When InGa2P2As [I-4m2] is calculated with PET-MAD-S 1.6 (machine-learned potential), the cell volume per atom is 22.9 Å³ per atom. We ran DFT (PBEsol) on CsLiSe (cesium lithium selenide) [#131] and found that its cell volume per atom is 37.4 Å³ per atom. When wurtzite beryllium sulfide [#186] (at 8 GPa) is calculated with DFT (PBEsol), the cell volume per atom is 13.2 Å³ per atom. When AgInC₄P₂N₂ [#35] is calculated with PET-OMAD-S (machine-learned potential), the cell volume per atom is 30.0 Å³ per atom. When Ba₂CdWO₆ (barium cadmium tungsten oxide) [#87] is calculated with PET-OMAD-S (machine-learned potential), the cell volume per atom is 14.4 Å³ per atom. When SrPb5Te6 [C2/m] is calculated with r2SCAN+rVV10, the cell volume per atom is 34.8 Å³ per atom. We ran r2SCAN meta-GGA on PtFe3 [R-3m] and found that its cell volume per atom is 13.2 Å³ per atom. In experiments on PtFe3 (Pm-3m), the volume is 14.49 Å³/atom (diffraction). When Hf₂GeN₄ [#122] (+1.2% uniaxial strain along [001]) is calculated with HSE06 hybrid DFT, the cell volume per atom is 12.8 Å³ per atom.